DFT results

SnGeS2 [Pmc21] was studied in r2SCANh, where its computed band-gap energy equals 1.63 eV. Mo<sub>3</sub>Ta<sub>2</sub>Lu<sub>2</sub>Ca<sub>3</sub>O<sub>20</sub> [#13] was studied in HSE06, where its computed band-gap energy equals 4.84 eV. Cd4SiAs4 [I41/amd] was studied in HSE06, where its computed band-gap energy equals 0.90 eV. monoclinic NaSbS2 [C2/c] was studied in r²SCAN, where its computed band-gap energy equals 1.20 eV. When it is measured, the optical gap is 1.73 eV (at room temperature, by diffuse reflectance, on a powder). Within r²SCAN, SnTi<sub>3</sub>O<sub>7</sub> [#11] is found to have a computed band-gap energy of 1.67 eV. Within HSE06, GaHfSb [#129] is found to have a computed band-gap energy of 0.00 eV. Within QSGW, pyrite-type osmium ditelluride is found to have a computed band-gap energy of 0.68 eV. Sn<sub>2</sub>Cd<sub>2</sub>CaBaP<sub>4</sub> [#160] was studied in r2SCANh, where its computed band-gap energy equals 0.55 eV. Within r²SCAN, VB2AsO8 [P-4] is found to have a computed band-gap energy of 3.42 eV. hafnium pentatelluride [#63] was studied in vdW-DF3-opt2, where its computed band-gap energy equals 0.00 eV. In experiments on it, the band gap is 0.01 eV (single crystal, 4.2 K, magneto-infrared Landau level spectroscopy). Cs2SiTe3 [C2/m] was studied in DD-r2SCANH with spin-orbit coupling, where its computed band-gap energy equals 2.50 eV. Within HSE06, BaAl2O4 [P6322] is found to have a computed band-gap energy of 5.64 eV. When BaAl2O4 (P63) is measured, the optical gap is 6.5 eV (roughly, at 10 K, by ultraviolet excitation spectroscopy, on a powder).